La<sub>2</sub>Pd<sub>2</sub>PSbO<sub>2</sub> in P4mm, tetragonal
functional: PBEsol+DMFT
maximum long-time d-shell magnetic moment in the paramagnetic phase: 0.004 μ_B
maximum instantaneous local moment of a d shell: 0.708 μ_B
quasi-particle mass in units of the bare band mass: 1.010

TaV<sub>5</sub>Sn<sub>6</sub> in Immm, orthorhombic
functional: WC
remark: doubtful: it includes the strain energy of another functional's geometry
E<sub>form</sub>: -0.02 eV/atom

Ca<sub>2</sub>MgO<sub>3</sub> in P-3m1, trigonal
functional: DD-RSH-CAM
computed minimum direct band gap: 7.587 eV

Y<sub>2</sub>Co<sub>2</sub>In in Immm, orthorhombic
functional: DFT-HSE06
remark: doubtful
cell volume per atom: 21.3 Å3/atom

SrPb4Se5 in Immm
functional: DFT-r2SCAN
lowest zone-centre optic mode frequency (negative when imaginary): 35.50 cm^-1

Sr<sub>2</sub>Mg<sub>2</sub>Pt<sub>2</sub>Si<sub>3</sub>Ge in C2, monoclinic
functional: PET-MAD-S 1.6 (machine-learned potential)
Voigt–Reuss–Hill shear modulus: 47.10 GPa
polycrystalline Young's modulus (Hill): 117.4 GPa
ν<sub>H</sub>: 0.246
isotropic aggregate V<sub>P</sub>: 4.636 km/s
S-wave velocity of the polycrystalline material: 2.691 km/s
Θ<sub>D</sub> (elastic): 329.3 K

CdGa<sub>2</sub>SnAs<sub>4</sub> in I-42m, tetragonal
functional: DFT-PBEsol
E<sub>form</sub>: -0.18 eV/atom

ScPtAg in I4mm
functional: PET-OMat-S (machine-learned potential)
bulk modulus K: 107 GPa

SrPtGe3 in I4mm
functional: DFT-r2SCAN
remark: without LO-TO splitting
top zone-centre optical mode: 218 cm^-1

Y<sub>2</sub>CN<sub>2</sub>O<sub>2</sub> in P-3m1, trigonal, under +4.5% shear between [11-20] and [1-100]
functional: SCAN+rVV10
strain energy E<sub>s</sub>: 4.632 meV per atom
shearing stress: 2.223 GPa

HfTi3CN3 in Pm-3m
functional: r2SCAN-L
cell volume per atom: 10.3 Å3/atom

Mg<sub>2</sub>Zn<sub>3</sub>SSe<sub>4</sub> in R3m, rhombohedral, biaxially strained by +1.6% in the (10-10) plane
functional: PBE0
computed minimum direct band gap: 3.122 eV
strain energy E<sub>s</sub>: 3.772 meV per atom
average in-plane stress (tensile positive): 1.580 GPa

LaAlWO<sub>6</sub> in P312, trigonal
functional: DFT-PBEsol
Voigt–Reuss–Hill shear modulus: 56.67 GPa
polycrystalline Young's modulus (Hill): 150.9 GPa
single-crystal elastic constant C11: 274.8 GPa
single-crystal elastic constant C12: 128.3 GPa
single-crystal elastic constant C13: 97.53 GPa

MgLa<sub>2</sub>FeSe<sub>6</sub> in R-3, rhombohedral
functional: DFT-PBEsol
single-crystal elastic constant C13: 42.71 GPa
single-crystal elastic constant C33: 72.55 GPa
single-crystal elastic constant C44: 9.52 GPa
maximum local spin moment: 1.359 μ_B
ν<sub>H</sub>: 0.422
isotropic aggregate V<sub>P</sub>: 3.536 km/s

Pb<sub>2</sub>HgSn<sub>3</sub>Se<sub>6</sub> in C2/m, monoclinic
functional: DFT (LDA)
remark: doubtful: the gap is so narrow that the bands may be crossed or inverted
computed minimum direct band gap: 0.220 eV

Hf<sub>4</sub>Cr in I4/m, tetragonal
functional: PET-OMat-S (machine-learned potential)
single-crystal elastic constant C44: 26.29 GPa
ν<sub>H</sub>: 0.384
isotropic aggregate V<sub>P</sub>: 3.243 km/s
S-wave velocity of the polycrystalline material: 1.409 km/s
Θ<sub>D</sub> (elastic): 174.1 K

alpha-boron in R-3m, rhombohedral
functional: DFT-r2SCAN
cell volume per atom: 7.2 Å3/atom
observed: volume 7.32 Å³/atom (diffraction)

InGa<sub>2</sub>N<sub>2</sub>As in Imm2, orthorhombic
functional: TASK
near-Fermi-level density of states (DOS, window half-width ≈ 0.2 eV): 0.156 states/eV per atom

Tl7Sn3 in C2/m
functional: DFT-PBEsol
lowest zone-centre optic mode frequency (negative when imaginary): 22.18 cm^-1

Mg2NbPd3 in P4/mmm
functional: optB86b-vdW
remark: without LO-TO splitting
top zone-centre optical mode: 291 cm^-1

Sr<sub>2</sub>CdAsSb in Cmc2<sub>1</sub>, orthorhombic
functional: optB88-vdW
effective mass of electrons: 0.08 m_e

Ba<sub>2</sub>SrS<sub>3</sub> in Immm, orthorhombic
functional: DFT-r2SCAN
static dielectric constant: 12.7

TaZrVN3 in P-6
functional: DFT-PBEsol
near-Fermi-level density of states (DOS, window half-width ≈ 0.2 eV): 0.386 states/eV per atom
Voigt–Reuss–Hill shear modulus: 153.4 GPa
polycrystalline Young's modulus (Hill): 388.5 GPa
single-crystal elastic constant C11: 477.5 GPa
single-crystal elastic constant C12: 199.5 GPa
single-crystal elastic constant C13: 134.6 GPa

Li2AgAuTiS4 in I222
functional: r2SCAN+D3(BJ)
E<sub>form</sub>: -1.06 eV/atom